First-principles data

crystal  symmetry  measured  method  remark  result
Mg2Ta2V2O9  P-3c1  -  r²SCAN  -  largest site-resolved magnetic moment 2.09 μ_B; energy by which FM order is favored over the best competing order -215 meV per magnetic atom
2H-chromium disulfide  -  -  HSE06+D3  -  largest site-resolved magnetic moment 2.02 μ_B; saturation magnetization 0.00 T
CoGa2  P4/mmm, tetragonal  -  r²SCAN  the magnetic order is undecided  largest site-resolved magnetic moment 0.13 μ_B; saturation magnetization 0.04 T; magnitude of the spin polarization at the Fermi level 5 %; energy by which FM order is favored over the best competing order 1 meV per magnetic atom
SrTcO3  Pnma  ordered moment = 1.9 μB (perovskite, powder, for Tc, earlier experiment)  r²SCAN  -  largest site-resolved magnetic moment 1.49 μ_B; saturation magnetization 0.00 T; energy by which FM order is favored over the best competing order -349 meV per magnetic atom
AlCrF6  P312, trigonal  -  r2SCAN+U  the magnetic order is undecided  largest site-resolved magnetic moment 2.42 μ_B; saturation magnetization 0.42 T; energy by which FM order is favored over the best competing order -0.1 meV per magnetic atom
Ti2FeNiSn2  P-4m2, tetragonal  -  r²SCAN  the magnetic order is undecided  largest site-resolved magnetic moment 2.22 μ_B; saturation magnetization 0.00 T; magnitude of the spin polarization at the Fermi level 0.00 %; energy by which FM order is favored over the best competing order -2 meV per magnetic atom
copper(II) hexafluorotitanate (CuTiF6)  P-1, triclinic  -  r2SCAN+U  -  largest site-resolved magnetic moment 0.84 μ_B; saturation magnetization 0.00 T; energy by which FM order is favored over the best competing order -0.8 meV per magnetic atom
FeB-type manganese monoboride  -  saturation moment per atom = 0.96 μB (extrapolated to 0 K)  r²SCAN  -  largest site-resolved magnetic moment 2.15 μ_B; saturation magnetization 1.46 T; magnitude of the spin polarization at the Fermi level 27 %; energy by which FM order is favored over the best competing order 114 meV per magnetic atom